Simulation summary

At the MACE-MPA-0 (machine-learned potential) level, neutral S on the Co site (SCo) in NiCo2S4 (space group No. 141) (28-site supercell, all Δμ = 0 relative to the elemental phases) shows an energy of formation of 2.44 eV.
According to SevenNet-l3i5 (machine-learned potential), the (100) surface of NaAlGe (space group P4/nmm) (10.4 Å film) has a surface energy per unit area of 0.45 J m⁻².
At the PBEsol level, ordered AlP0.5As0.5 (space group No. 8) shows a lattice parameter a of 20.45 angstrom, a unit-cell edge length b of 3.942 angstrom and a unit-cell edge length c of 6.821 angstrom.
At the LDA level, a neutral Zn monovacancy (VZn) in ordered Mg0.5Zn0.5O (space group No. 166) (biaxially strained by -1.5% in the (0001) plane ({111} in cubic notation), cell of 28 atoms) shows a net magnetic moment of the simulation cell (spin only) of 1.907 μB and a largest local spin magnetic moment μ_spin of 0.156 μB.
According to rev-vdW-DF2, BP (space group No. 156) has a lattice parameter a of 3.210 angstrom and a unit-cell edge length c of 7.142 angstrom.
According to HSE06@PBE, the AlBNP (11-20) surface (space group No. 156) (11.1 Å thick film) has a theoretical band gap of 2.32 eV.
According to LDA, the beta-Si3N4 (0001) surface (5.9 Å thick film) has an electron affinity χ of 4.23 eV. In experiments on Si3N4 (amorphous), the electron affinity is 2 eV.
According to PBE+D3(BJ), a neutral Na vacancy in NaNO2 (space group Imm2) (32-atom cell) has a net magnetic moment of the simulation cell (spin only) of 0.998 μB and a largest local spin magnetic moment μ_spin of 0.128 μB.
At the LDA level, ZrN (space group No. 194) shows a lattice parameter a of 3.148 angstrom and a unit-cell edge length c of 5.413 angstrom.
At the SevenNet-l3i5 (machine-learned potential) level, TaNb3Al12 (space group Pmmm) shows a G_Hill of 37.97 GPa, a VRH-averaged elastic modulus E of 104.0 GPa and a polycrystalline Poisson's ratio ν (Hill average) of 0.370.
According to PBEsol, the (100) surface of rutile SnO2 (space group P42/mnm) (4.8 Å film) has an average nearest-neighbor distance of 2.010 angstrom, a slab thickness between the outermost nuclei of 4.445 angstrom and a min. internuclear distance of 2.004 angstrom.
At the HSE06@PBE level, an atomically thin sheet of orthorhombic Bi2Se3 (2-layer stack) shows a theoretical direct gap Eg,dir of 1.607 eV. As measured, Bi2Se3 (tetradymite-type, 6 quintuple layers, R-3m) has an optical gap of 0.5 eV (few layers, film, 6 layers, optical absorption).
According to MACE-MPA-0+D3(BJ) (machine-learned potential), a Re atom occupying a Mo lattice site (ReMo) (next to 6 S) in ordered MoS1.5Te0.5 (space group No. 156) (substituted fraction x = 1/8) has an energy of substitution of 1.28 eV.
At the PBE level, the Ca3BN3 (1 1 0) surface (space group No. 123) (12.5 Å thick film) shows an electron affinity χ of 1.40 eV.
At the PET-OMat-S (machine-learned potential) level, Ni2GeSi (space group P21) shows a bulk modulus K of 144 GPa.
According to r2SCAN+SOC, Ti5Nb (space group No. 191) has a density of states within about 0.4 eV of the Fermi energy of 1.151 states/eV per atom.
At the r2SCAN level, a Zr atom occupying an Y lattice site (ZrY) in tetragonal YOCl (space group No. 129) (substituted fraction x = 1/8) shows an energy of substitution of 2.63 eV.
At the PBEsol level, Ni2Cu3 (space group No. 71) shows a density of states within about 0.2 eV of the Fermi energy of 0.926 states/eV per atom, a spin polarization P close to the Fermi level of -44.09 % and a largest local spin magnetic moment μ_spin of 0.252 μB.
At the PBE level, ordered Si0.5Ge0.5 (space group No. 166) shows a formation energy of 0.02 eV per atom.
At the LAK level, a (100) surface slab of Ga2Al2P3Cl3 (approximately 10 Å thick, indexed in the unit cell of the ordered structure) shows an ionization potential of 5.79 eV.
At the PBEsol level, HfWN2 (space group No. 187) shows a density of states within about 0.4 eV of the Fermi energy of 0.184 states/eV per atom.
According to PBEsol, the MgHg2S3 (11-20) surface (space group No. 156) (8.2 Å thick film) has a surface energy per unit area of 0.34 J m⁻².
According to MACE-MPA-0 (machine-learned potential), a neutral Hf monovacancy (VHf) in Hf2CSn MAX phase (32-site supercell, all Δμ = 0 relative to the elemental phases) has an energy of formation of 3.99 eV.
At the optB88-vdW level, MnP-type NiSi (space group Pnma) shows a density of states within about 0.2 eV of the Fermi energy of 0.296 states/eV per atom.